{"compound": "Cs₂RbPdF₆", "space_group": "I4/mmm, tetragonal", "method": "DFT-r2SCAN", "largest local spin moment inside an integration sphere [μB]": 0.61}
{"compound": "Sc₈AgGa₂", "space_group": "C2/m, monoclinic", "method": "DFT-r2SCAN", "largest local spin moment inside an integration sphere [μB]": 0.31}
{"compound": "MnPS₃", "space_group": "R3̄, rhombohedral", "observed": "MnPS3 (C2/m): ordered moment 4.43 μB (for Mn, by neutron diffraction)", "method": "r2SCAN+rVV10", "largest local spin moment inside an integration sphere [μB]": 4.33}
{"compound": "Sc₃Co₇Al₂", "space_group": "R3̄m, rhombohedral", "method": "DFT-r2SCAN", "largest local spin moment inside an integration sphere [μB]": 1.86}
{"compound": "MoCr₂Si", "space_group": "P4₂/mmc, tetragonal", "method": "DFT-r2SCAN", "largest local spin moment inside an integration sphere [μB]": 1.85}
{"compound": "Zr₂MnIr", "space_group": "P4/mmm, tetragonal", "method": "DFT-r2SCAN", "largest local spin moment inside an integration sphere [μB]": 3.44}
{"compound": "Ca₂FeAlPO₃", "space_group": "P4/nmm, tetragonal", "method": "DFT-r2SCAN", "largest local spin moment inside an integration sphere [μB]": 2.26}
{"compound": "GdLuO3", "space_group": "Pnma", "method": "DFT-r2SCAN", "largest local spin moment inside an integration sphere [μB]": 6.85, "E(best non-AM order) − E(best AM order) [meV per magnetic atom]": -0.4}
{"compound": "UNi4P2", "space_group": "P42/mnm", "method": "DFT-r2SCAN", "largest local spin moment inside an integration sphere [μB]": 1.80, "average spin splitting in the highest 1 eV of occupied states [eV]": 0.033, "avg. spin splitting (CBM to CBM + 1 eV) [eV]": 0.040, "highest degree of spin polarisation of an electric current [%]": 23, "E(best non-AM order) − E(best AM order) [meV per magnetic atom]": 12}
{"compound": "perovskite YCrO₃", "observed": "ordered moment 3 μB (orthorhombic perovskite, for Cr, neutron diffraction)", "method": "r2SCAN+U", "largest local spin moment inside an integration sphere [μB]": 2.38, "average spin splitting in the highest 1 eV of occupied states [eV]": 0.020, "avg. spin splitting (CBM to CBM + 1 eV) [eV]": 0.014, "E(best non-AM order) − E(best AM order) [meV per magnetic atom]": 3.0}
{"compound": "UGe2", "space_group": "Cmmm", "observed": "ordered moment 1.4 μB (orthorhombic, for U, quoted from earlier experiment)", "method": "DFT-r2SCAN", "largest local spin moment inside an integration sphere [μB]": 2.19}
{"compound": "Tl3CdNi2F9", "space_group": "P-3m1", "method": "r2SCAN+U", "largest local spin moment inside an integration sphere [μB]": 1.75}
{"compound": "CrPd₆Sb", "space_group": "P4/mmm, tetragonal", "method": "DFT-r2SCAN", "largest local spin moment inside an integration sphere [μB]": 3.47}
{"compound": "MnSn(PO₄)₂", "space_group": "P2₁/m, monoclinic", "method": "r2SCAN+U", "largest local spin moment inside an integration sphere [μB]": 4.17}
{"compound": "TiTaZn4", "space_group": "F-43m", "method": "DFT-r2SCAN", "largest local spin moment inside an integration sphere [μB]": 0.82}
{"compound": "Sc₃Co₂Zn₉", "space_group": "Immm, orthorhombic", "method": "DFT-r2SCAN", "largest local spin moment inside an integration sphere [μB]": 1.42}
{"compound": "Na₃MnCr₃O₈", "space_group": "R3̄m, rhombohedral", "method": "r2SCAN+U", "largest local spin moment inside an integration sphere [μB]": 2.71}
{"compound": "BaSr₂CoO₅", "space_group": "I4/mcm, tetragonal", "method": "r2SCAN+U", "largest local spin moment inside an integration sphere [μB]": 2.94}
{"compound": "Ba₂LuCu₃O₆", "space_group": "P4/mmm, tetragonal", "method": "r2SCAN+U", "largest local spin moment inside an integration sphere [μB]": 0.59}
{"compound": "K3Mn2Cl2F5", "space_group": "I4/mmm", "method": "r2SCAN+U", "largest local spin moment inside an integration sphere [μB]": 4.20}
{"compound": "MoMn₂SnN", "space_group": "P4/mmm, tetragonal", "method": "DFT-r2SCAN", "largest local spin moment inside an integration sphere [μB]": 3.06, "E(best non-AM order) − E(best AM order) [meV per magnetic atom]": -15}
{"compound": "Ti₂PdAl", "space_group": "P4/mmm, tetragonal", "method": "DFT-r2SCAN", "largest local spin moment inside an integration sphere [μB]": 0.70}
{"compound": "La₃WO₇", "space_group": "P2₁/m, monoclinic", "method": "r2SCAN+U", "largest local spin moment inside an integration sphere [μB]": 0.41, "average spin splitting in the highest 1 eV of occupied states [eV]": 0.013, "avg. spin splitting (CBM to CBM + 1 eV) [eV]": 0.009, "E(best non-AM order) − E(best AM order) [meV per magnetic atom]": 0.0}
{"compound": "HfZrCo", "space_group": "Ima2", "method": "DFT-r2SCAN", "largest local spin moment inside an integration sphere [μB]": 0.80, "E(best non-AM order) − E(best AM order) [meV per magnetic atom]": -22}